1. RhNi3Pt (Cm): PBEsol+DMFT theoretical band-gap energy 0.00 eV
2. TaNb8 (Immm): DFT-PBEsol volume 17.5 Å³/atom
3. MgSc3Pd2 (P4/mmm): DFT (LDA) (remark: doubtful: it includes the strain energy of another functional's geometry) formation energy per atom -0.59 eV per atom
4. chalcopyrite CuBSe2: DFT (LDA) theoretical largest gap near EF 1.586 eV, theoretical gap between the highest occupied and lowest unoccupied levels 1.586 eV
5. ScAl2Si(1 0 0) slab (I-4m2), 9.7 Å thick film: DFT-PBEsol surface energy γ 1.43 J/m^2
6. RuCoGaGe (F-43m), Si substituting for Ga, 1 in 8: AM05 electronic density of states near the Fermi level (within about 0.4 eV) 0.534 states/eV per atom
7. Cd2HgTe3(0 1 0) slab (Pmn21), 13.8 Å thick film: mBEEF E_vac − E_VBM 5.60 eV
8. SiC (Amm2), (010) surface, 12.6 Å film: DFT-r2SCAN average nearest-neighbor distance ⟨dNN⟩ 1.781 angstrom, distance between the top and bottom atomic planes of the slab 11.88 angstrom, minimum interatomic distance 1.533 angstrom
9. MgCd5S2Te4 (P1): RS-DDH+SOC theoretical largest gap near EF 1.115 eV, theoretical gap between the highest occupied and lowest unoccupied levels 1.115 eV
10. NaBaAgSnSe4(1 0 0) slab (I-4), 3.7 Å thick film: N12-SX theoretical band-gap energy 2.78 eV
11. Ba2Cd2As3 (C2/m), neutral As vacancy (V_As) (8-fold site), 42-atom host supercell: DFT-r2SCAN mean radial shift ⟨Δr⟩ of the defect's first neighbours (negative if inward) -0.096 angstrom, maximum displacement of a host atom from its unrelaxed position 0.165 angstrom
12. La2CuZn4Al3 (P-4m2), neutral Cu-on-Al antisite (Cu_Al) (5-fold site), 30-atom host supercell: r²SCAN+SOC electronic density of states near the Fermi level (within about 0.4 eV) 0.493 states/eV per atom
13. CuNbO3(0 1 0) slab (P-1), 4.5 Å thick film: HISS theoretical Eg^dir 2.928 eV; vs observed: bulk CuNbO3 (C2/m): smallest direct gap = 2.09 eV (powder, diffuse reflectance)
14. Sc2Fe3Si (P63/mmc), As substituting for Si, 1 in 6: DFT-PBEsol electronic density of states near the Fermi level (within about 0.4 eV) 0.768 states/eV per atom, degree of spin polarisation around EF -6.18 %, total magnetization of the cell 21.86 μ_B, maximum spin magnetic moment on a single atom 1.468 μ_B
15. MgPb2S3 (P-3m1), Se substituting for S (next to 3 Mg and 3 Pb), 1 in 12: DD-PBE0 theoretical largest gap near EF 0.786 eV, theoretical gap between the highest occupied and lowest unoccupied levels 0.786 eV
16. In2Te(1 0 0) slab (Cmcm), 4.3 Å thick film: DFT (LDA) (remark: doubtful) electronic density of states near the Fermi level (within about 0.2 eV) 0.331 states/eV per atom